First-principles data

SnGe4Si7 (space group P3m1) by vdW-DF2 => mean atomic volume 24 Å^3/atom
As<sub>4</sub>CdGa<sub>2</sub>Pb (space group I-42m) by PET-OMat-S+D3(BJ) (machine-learned potential) (remark: without LO-TO splitting) => ω<sub>max</sub>(Γ) 236 cm^-1
Co<sub>4</sub>GaY<sub>4</sub> (space group C2/m) by r²SCAN+rVV10 => electronic DOS in a window of about ±0.2 eV centered on the Fermi energy 0.936 states/eV per atom
strontium orthostannate (space group P2<sub>1</sub>/c), +1.6% uniaxial strain along [010], other dimensions held by r2SCAN => mean NN distance 2.115 angstrom, shortest O nearest-neighbour distance 1.945 angstrom, longest O bond length in the first coordination shell 1.987 angstrom
Cs2Na2NiPdSe4 (space group Pmm2) by PBEsol => lowest q = 0 optical phonon frequency ν<sub>opt</sub> (minus sign if imaginary) -44.61 cm^-1
BaCuH<sub>6</sub>Ti (space group F-43m), -0.5% uniaxial strain along [111] by PBEsol => electronic DOS in a window of about ±0.2 eV centered on the Fermi energy 0.755 states/eV per atom, spin polarization ratio near the Fermi energy 90.92 %, largest on-site spin moment 0.815 Bohr magnetons, E<sub>strain</sub> -0.965 meV/atom, tension-positive uniaxial stress 0.338 GPa
La<sub>2</sub>Zn<sub>17</sub> (space group R-3m) by r2SCAN (remark: doubtful: it includes the strain energy of another functional's geometry) => E<sub>f</sub> -0.3 eV atom⁻¹ [observed: formation enthalpy = -473 kJ/mol (give or take 0.036, at 298 K, by solution calorimetry in tin)]
sulfur (space group P2<sub>1</sub>/c), -1.2% biaxial strain in the (100) plane by rev-vdW-DF2 => calculated smallest valence-to-conduction band gap at the same k-point 2.165 eV
Bi<sub>3</sub>Cd<sub>4</sub>Cs (space group P4/mmm) by TPSS => calculated bandgap energy 0.0 eV
CuCo5Ge3 (space group P63/mcm) by r2SCAN => electronic DOS in a window of about ±0.4 eV centered on the Fermi energy 0.629 states/eV per atom, spin polarization ratio near the Fermi energy -28.74 %, largest on-site spin moment 1.374 Bohr magnetons
Ta6CrMo5 (space group Immm) by HSE06 => mean atomic volume 16 Å^3/atom
C<sub>10</sub>H<sub>10</sub>O<sub>2</sub>S<sub>2</sub> (space group C2/c), +1.5% biaxial strain in the (010) plane, other dimensions held by HSE06+D3 => calculated smallest valence-to-conduction band gap at the same k-point 4.792 eV, E<sub>strain</sub> 0.005 meV/atom, half-trace of the in-plane stress tensor (compression negative) 0.357 GPa
delafossite copper indium oxide (space group R-3m) by r2SCAN => mean atomic volume 14 Å^3/atom [observed: volume = 13.60 Å³/atom (diffraction)]
HgCoC4N4Se4 (space group I-4), -1.6% biaxial strain in the (001) plane by HISS => total magnetic moment per atom 0.2 Bohr magnetons per atom
MoIrAu (space group P21/m), on the lattice of MoIrNi by WC => electronic DOS in a window of about ±0.2 eV centered on the Fermi energy 0.564 states/eV per atom
CrPd<sub>2</sub> (space group P2<sub>1</sub>/m), +2.4% biaxial strain in the (001) plane, other dimensions held by PBEsol (remark: doubtful) => E<sub>strain</sub> 17.84 meV/atom